First-principles data

Within v2-sregTM, HfTiCo2Pd2In2 [P4mm] (1 + 1 superlattice) is found to have a density of states within about 0.4 eV of the Fermi energy of 0.565 states/eV per atom, a near-EF spin polarization of 10.76 % and a largest atomic spin magnetic moment of 0.940 μ_B.
CoCu₂ [Cmcm, No. 63] was studied in HSE, where its density of states within about 0.4 eV of the Fermi energy equals 0.292 states/eV per atom, its near-EF spin polarization equals -23.45 % and its largest atomic spin magnetic moment equals 2.030 μ_B.
AgPtCu2 [P2/c] (4 + 4 superlattice) was studied in mBEEF (remark: doubtful: it includes the strain energy of another functional's geometry), where its E_form equals -0.02 eV per atom.
copper cadmium germanium sulfide [I4̄2m, No. 121] was studied in GGA-PBEsol, where its effective mass of electrons equals 0.08 m₀.
niobium diphosphide [C2/m, No. 12] was studied in rVV10 (remark: doubtful: it includes the strain energy of another functional's geometry), where its E_form equals -0.64 eV per atom.
ordered Hf₀.₅Zr₀.₅O₂ [Pm, No. 6] (3/3 superlattice) was studied in HLE17 (remark: doubtful), where its directionally averaged hole effective mass (harmonic mean) equals 2.820 m₀.
GeO₆SiSr₂ [P4/mmm, No. 123] (1/1 superlattice) was studied in rigid-ion Morse (force field), where its mean atomic volume equals 10.8 Å³ per atom.
Within r²SCAN+rVV10, Ru2CuAl2 [I4mm] is found to have a density of states within about 0.4 eV of the Fermi energy of 0.836 states/eV per atom.
Within PBEsol+SOC, AsPS₂U₂ [P4/nmm, No. 129] (2/2 superlattice) (remark: doubtful) is found to have a net magnetization of 0.48 Bohr magnetons per atom.
S₂SnTe₂Zr [Cc, No. 9] was studied in GGA-PBEsol, where its E_form equals -0.72 eV per atom.
Within DFT-LDA, MgMo₃ [Pm3̄n, No. 223] (remark: doubtful: it includes the strain energy of another functional's geometry) is found to have an E_form of 0.35 eV per atom.
MnNbNi₂ [I4/mmm, No. 139] was studied in r²SCAN, where its mass per unit volume equals 8.626 g/cm³, its mean nearest-neighbour distance equals 2.610 Å, its lattice parameter a equals 3.691 Å, its lattice parameter c equals 7.497 Å and its average distance from Nb to its 12 nearest neighbors equals 2.623 Å.
Ag₂HfHgLi₂ [Cm, No. 8] was studied in HSE, where its calculated VBM–CBM gap equals 0.00 eV.
When GaN (F-43m) is measured, the Knoop hardness is 1830 kgf/mm² (zincblende). When GaN (P63mc) is measured, the longitudinal speed of sound is 7.799 km/s (single crystal, average of measured single-crystal elastic constants) and the transverse speed of sound is 4.444 km/s (single crystal, average of measured single-crystal elastic constants). When GaN (wurtzite, P63mc) is measured, the Debye temperature is 600 K. beta-gallium(III) nitride was studied in DFT-LDA, where its empirical Vickers hardness estimate equals 16.85 GPa, its longitudinal wave speed cL in a polycrystal equals 7.465 km/s, its speed of sound (shear waves, polycrystal) equals 4.230 km/s and its Debye temperature from elastic constants equals 626.8 K.
Within GGA-PBEsol, CoFeGa₂Ir₂Mn₂ [P4̄m2, No. 115] is found to have an E_form of -0.24 eV per atom.
Cs2NiRhS4 [P2/m] (3 + 3 superlattice) was studied in HSE, where its net magnetization equals 0.12 Bohr magnetons per atom.
Within SCAN, S₄VZn₂ [I4̄, No. 82] is found to have a density of states within about 0.4 eV of the Fermi energy of 0.247 states/eV per atom, a near-EF spin polarization of 99.98 % and a largest atomic spin magnetic moment of 1.086 μ_B.
Experimentally, SrO (Fm-3m) has a shear modulus of 58.7 GPa (300 K, Hill average of single-crystal elastic constants) and a Young's modulus of 146.9 GPa (240 K, Hill average of single-crystal elastic constants). strontia [P6₃/mmc, No. 194] was studied in PET-OMAD-S (machine-learned potential), where its Hill-averaged shear modulus GH equals 48.67 GPa, its VRH Young's modulus equals 123.0 GPa, its stiffness matrix element C11 equals 158.0 GPa, its stiffness matrix element C12 equals 68.72 GPa, its stiffness matrix element C13 equals 24.36 GPa and its stiffness matrix element C33 equals 233.2 GPa.
As measured, CrN (Fm-3m) has a formation enthalpy of -117.2 kJ/mol (298 K). Within r²SCAN, chromium mononitride [Pnma, No. 62] is found to have an E_form of -0.51 eV per atom.
ordered Cr₂As₀.₅P₀.₅ [P4/mmm, No. 123] (1/1 superlattice) was studied in PET-OMat-S (machine-learned potential) (remark: not the ground state), where its bulk modulus B equals 151 GPa.
ordered Mg₀.₅Cd₀.₅Te [P4/mmm, No. 123] (1/1 superlattice) was studied in r²SCAN, where its spectral reflectance at 589 nm equals 33.71 %, its index of refraction at 589 nm equals 3.734, its optical extinction coefficient at a wavelength of 589 nm equals 0.350 and its index of refraction at 193 nm equals 1.655.
Within WC, Pb3SnS2Te2 [Cm] (remark: doubtful: it includes the strain energy of another functional's geometry) is found to have an E_form of -0.39 eV per atom.
CMgZn [P4/mmm, No. 123] (2/2 superlattice) was studied in HSE, where its E_form equals 0.44 eV per atom.
Within HSE, Cu₂KNaSe₂ [P3̄m1, No. 164] is found to have a directionally averaged hole effective mass (harmonic mean) of 0.273 m₀.
La2AlFeO6 [Fm-3m] (1 + 1 superlattice) was studied in WC, where its density of states within about 0.4 eV of the Fermi energy equals 0.312 states/eV per atom and its near-EF spin polarization equals -18.35 %.
Within GGA-PBEsol, ZrTiGaC [Pm] (2 + 2 superlattice) is found to have an E_form of -0.76 eV per atom.
Within DFT-LDA, BaCaAg [Cmcm] (remark: doubtful: it includes the strain energy of another functional's geometry) is found to have an E_form of -0.09 eV per atom.
Within SCAN, LuScSe2 [P-6m2] (2 + 2 superlattice) (remark: doubtful: it includes the strain energy of another functional's geometry) is found to have an E_form of -1.76 eV per atom.
Within HSE, zinc-blende gallium bismuthide is found to have a density of states within about 0.4 eV of the Fermi energy of 0.054 states/eV per atom.
Al₂CoNiTi [Pm, No. 6] (1/1 superlattice) was studied in MACE-MPA-0 (machine-learned potential), where its E_form equals -0.25 eV per atom.
Within PET-OMAD-S (machine-learned potential), ordered Ba₀.₅Ca₀.₅Si₂ [P6/mmm, No. 191] (2/2 superlattice) is found to have a Hill-averaged shear modulus GH of 12.36 GPa, a VRH Young's modulus of 34.49 GPa, a stiffness matrix element C11 of 76.21 GPa, a stiffness matrix element C12 of 75.51 GPa, a stiffness matrix element C13 of 26.46 GPa and a stiffness matrix element C33 of 91.50 GPa.
Within MACE-MPA-0 (machine-learned potential), Zr2Ir3Ni3 [Pmmm] is found to have an E_form of -0.58 eV per atom.